Calculated properties

Cd5Zn2Se7 (space group R3m), biaxial ε∥ = +1%, (0001) plane by hybrid DFT (HSE06) => theoretical electronic band gap 1.6 eV
UCoGa5 (space group P4/mmm), uniaxial strain ∥ [001]: +3%, transverse dimensions constant by MS-B86bl => theoretical electronic band gap 0.0 eV; vs expt.: unstrained UCoGa5 (P4/mmm): band gap 0 eV (a metal, no gap)
gamma-TeO2 (space group P212121), -1% uniaxial strain along [001] by DFT (PBEsol) => average electron effective mass 0.60 m0
Pb2Mg2SSe3 (space group P4mm), pressure: 1.5 GPa by WC => mh* (harmonic average over directions) 0.337 m0
Ca3Ag2Ga (space group P4/mmm), biaxial ε∥ = +2%, (100) plane by hybrid DFT (HSE06) => theoretical electronic band gap 0.0 eV
K2ZnCoH6 (space group P-3m1) by DFT (r2SCAN) => V/N 13 Å3/atom
Li2Ge2S3 (space group C2/m) by DFT (PBEsol) => mh* (harmonic average over directions) 1.024 m0, median energy of optical excitations 3.288 eV
Ti2SiMoC4 (space group P3m1) by DFT (PBEsol) => E_form 0.1 eV atom⁻¹
AgAl3 (space group P63/mmc) by SevenNet-l3i5 (machine-learned potential) => V/N 18 Å3/atom
Ga2GeN (space group P63/mmc) by DFT (r2SCAN) => V/N 14 Å3/atom
MnOsSi2 (space group P21), at 12 GPa by DFT (LDA) => magnetic moment 0.0 μ_B/atom
willemite-II silicon nitride by MACE-MPA-0+D3(BJ) (machine-learned potential) => V/N 10 Å3/atom; vs expt.: Si3N4 (P63/m): volume 10.42 Å³/atom (diffraction)
NbTa5Mo6 (space group Immm), at 3 GPa by BEEF-vdW => theoretical electronic band gap 0.0 eV
Mg2STe (space group P-4m2) by HSEsol => theoretical electronic band gap 2.4 eV
Fe5Ge2 (space group Ibam), biaxial ε∥ = -2%, (001) plane by DFT (PBEsol) => D(E) averaged from about 0.4 eV below to about 0.4 eV above EF 0.885 states/eV per atom, spin polarisation near the Fermi level -5.85 %, maximum local spin moment 2.331 μ_B, strain-induced change in total energy 7.380 meV/atom, average in-plane normal stress (+ tensile, − compressive) -5.402 GPa
VSe (space group Cmcm), -1.5% uniaxial strain along [010] by LDA+U => maximum local spin moment 2.558 μ_B